Calculated properties

Task: estimate the r2SCAN+D3(BJ) result for TiCl4 (P2/c).
Answer: average volume per atom 24.5 Å³ per atom
Measurements on TiCl4 (P21/c) find a volume of 29.62 Å³/atom (150 K, diffraction).

Q: What does PBE give for Ge6SiO8 (P63mc) (remark: without LO-TO splitting)?
A: The highest phonon wavenumber at q = 0 (without LO–TO splitting) is 850 cm-1.

Task: estimate the WC result for MgGeFe4O8 (F-43m) (AFM stacking of FM (001) layers) (remark: doubtful: it includes the strain energy of another functional's geometry).
Answer: E − EFM (reference started ferromagnetic) 15.76 meV per Fe atom

Task: estimate the r2SCAN result for Cu2CoSnS4 (Fmm2).
Answer: average volume per atom 19.3 Å³ per atom
Experimentally, Cu2CoSnS4 (I-42m) has a volume of 19.63 Å³/atom (diffraction).

Q: What does PET-OMAD-S (machine-learned potential) give for PbZnTe2 (I4/mcm) (remark: doubtful)?
A: The ΔHf is 0.06 eV atom⁻¹.

Q: What does rev-vdW-DF2 give for WMo3Se6Te2 (P3m1)?
A: The a-axis lattice constant is 3.359 Å, the cell length c is 26.60 Å, the ρ_calc is 7.673 g cm⁻³, the mean nearest-neighbor separation is 2.576 Å, the minimum distance from Se to its nearest neighbors is 2.541 Å and the longest Se–neighbour distance in the first coordination sphere is 2.558 Å.

Task: estimate the LDA result for Sn3Pb5Si4 (P3m1).
Answer: electronic density of states near the Fermi level (within about 0.4 eV) 0.433 states/eV per atom

Q: What does LAK give for IrSn4 (Ccce) (remark: doubtful)?
A: The electronic density of states near the Fermi level (within about 0.2 eV) is 0.395 states/eV per atom.

Task: estimate the r2SCAN result for Ag3Zn3Ge2 (Pmm2) ((001)-plane biaxial strain: +0.8%).
Answer: a-axis lattice constant 4.639 Å, lattice constant b 5.835 Å, cell length c 4.912 Å, ρ_calc 8.305 g cm⁻³, mean nearest-neighbor separation 2.778 Å and minimum distance from Zn to its nearest neighbors 2.766 Å

Task: estimate the PBE result for Zr3TeSe3S2 (R3) (remark: doubtful: the gap is so narrow that the bands may be inverted).
Answer: conduction-band effective mass 0.44 m₀

Task: estimate the PBEsol result for Co3NiSi8 (Cmmm) (-4.5% biaxial strain in the (001) plane, other dimensions held) (remark: doubtful).
Answer: E_strained − E_unstrained 79.33 meV/atom

Task: estimate the PBE result for Sc2In2AlN5 (C2/m) (uniaxial strain ∥ [010]: +1.5%).
Answer: conduction-band effective mass 0.54 m₀

Q: What does PBE give for SrTiO3 (R3m)?
A: The polycrystalline shear modulus in the Voigt-Reuss-Hill approximation is 57.26 GPa, the E_VRH is 149.7 GPa, the elastic constant C11 is 267.6 GPa, the elastic constant C12 is 87.03 GPa and the elastic constant C13 is 57.02 GPa.
Experiment gives SrTiO3 (Pm-3m) a shear modulus of 115 GPa and a Young's modulus of 285 GPa.

Q: What does rev-vdW-DF2 give for Mn2Sb2O5 (P-3m1) (remark: doubtful)?
A: The electronic density of states near the Fermi level (within about 0.2 eV) is 0.120 states/eV per atom and the spin polarization around the Fermi energy is 67.97 %.

Q: What does PET-OMat-S (machine-learned potential) give for Co4Fe2InGe (P4/nmm)?
A: The average volume per atom is 12.6 Å³ per atom.

Task: estimate the PBE result for spinel CdCr2Se4 (Fd-3m) (-1% uniaxial strain along [111]).
Answer: maximum spin magnetic moment on a single atom 2.996 μ_B, E_strained − E_unstrained 0.627 meV/atom and σ (uniaxial, tension positive) -0.840 GPa

Task: estimate the PBE+U result for EuAu4As4P2 (C2/c).
Answer: ΔHf -0.19 eV atom⁻¹

Q: What does PET-MAD-S 1.6 (machine-learned potential) give for AlB2N3 (Cmcm) (remark: doubtful: it includes the strain energy of another functional's geometry)?
A: The ΔHf is -1.11 eV atom⁻¹.

Q: What does revPBE give for Li2AuSb (F-43m) (uniaxial ε_[111] = +2.4%, ε⊥ = 0)?
A: The electronic density of states near the Fermi level (within about 0.2 eV) is 0.078 states/eV per atom.

Task: estimate the PBE result for GaAl5As6 (P3m1).
Answer: a-axis lattice constant 4.056 Å, cell length c 19.85 Å, ρ_calc 3.840 g cm⁻³ and mean nearest-neighbor separation 2.482 Å

Q: What does PBE give for MgCdTi2O6 (R3) (uniaxial strain ∥ [1-100]: -1.2%)?
A: The cell length c is 14.48 Å, the ρ_calc is 4.838 g cm⁻³, the mean nearest-neighbor separation is 1.937 Å, the minimum distance from Cd to its nearest neighbors is 2.217 Å, the longest Cd–neighbour distance in the first coordination sphere is 2.447 Å and the ⟨ε⊥⟩ is 0.394 %.

Task: estimate the r2SCAN result for TiVS4 (P-3m1).
Answer: electronic density of states near the Fermi level (within about 0.4 eV) 0.330 states/eV per atom, spin polarization around the Fermi energy 52.01 % and maximum spin magnetic moment on a single atom 1.102 μ_B

Task: estimate the HSE06 result for Ni4TiPbO8 (F-43m) (remark: not the ground state).
Answer: maximum spin magnetic moment on a single atom 1.677 μ_B

Q: What does MACE-MPA-0 (machine-learned potential) give for CaCo2ZrO6 (R32) (remark: without LO-TO splitting)?
A: The highest phonon wavenumber at q = 0 (without LO–TO splitting) is 505 cm-1.